| Crystal | Space group | experiment | Theory | Atomic volume [Å³/atom] |
|---|---|---|---|---|
| cubic Al2PtPd | #225 | - | r2SCAN meta-GGA | 14.3 |
| CoRh5Pt6 | Immm | - | r2SCAN meta-GGA | 14.4 |
| rhombohedral Sm3CeRb3S8 | #166 | - | r2SCAN+rVV10 | 29.9 |
| trigonal NiCsSbCl6 | #149 | - | r2SCAN+U+rVV10 | 32.2 |
| cubic PtRh7 | #225 | - | r2SCAN meta-GGA | 13.9 |
| CsCeThTe6 | Amm2 | - | r2SCAN+rVV10 | 38.0 |
| triclinic C17H19IrOS | #2 | - | r2SCAN+rVV10 | 9.3 |
| Gd3CuSnS7 | P63 | - | r2SCAN meta-GGA | 21.8 |
| tetragonal Zn2Ag6Ba | #123 | - | r2SCAN meta-GGA | 20.7 |
| triclinic C14H20O2S | #1 | volume = 9.97 Å³/atom (296 K, diffraction) | r2SCAN+rVV10 | 8.9 |
| Pu2Pt2In | P4/mbm | - | r2SCAN meta-GGA | 22.8 |
| monoclinic ScLaCa2Se4 | #10 | - | r2SCAN+rVV10 | 24.9 |
| orthorhombic NiFe3Ti4 | #47 | - | r2SCAN meta-GGA | 13.3 |
| SrIn6 | P4/nbm | - | r2SCAN meta-GGA | 28.3 |
| triclinic Sn3AuCu | #2 | - | r2SCAN meta-GGA | 21.7 |
| cubic CuF3 | #204 | - | r2SCAN meta-GGA | 11.7 |
| orthorhombic Bi2CoY5 | #62 | - | r2SCAN+rVV10 | 27.3 |
| cubic InAuCuHf | #216 | - | r2SCAN meta-GGA | 17.7 |
| trigonal NiFe | #164 | NiFe (P4/mmm): volume = 11.49 Å³/atom (diffraction) | r2SCAN meta-GGA | 11.2 |
| trigonal AlCo8Zr3 | #156 | - | r2SCAN meta-GGA | 13.5 |
| tetragonal Co4ZrGe2 | #136 | - | r2SCAN meta-GGA | 13.4 |
| triclinic C2H8NNaO6P2 | #2 | volume = 9.62 Å³/atom (298 K, diffraction) | r2SCAN+rVV10 | 9.3 |
| tetragonal CeBa2O4 | #139 | - | r2SCAN meta-GGA | 19.0 |
| rhombohedral Na6OBr4 | #167 | - | r2SCAN meta-GGA | 23.7 |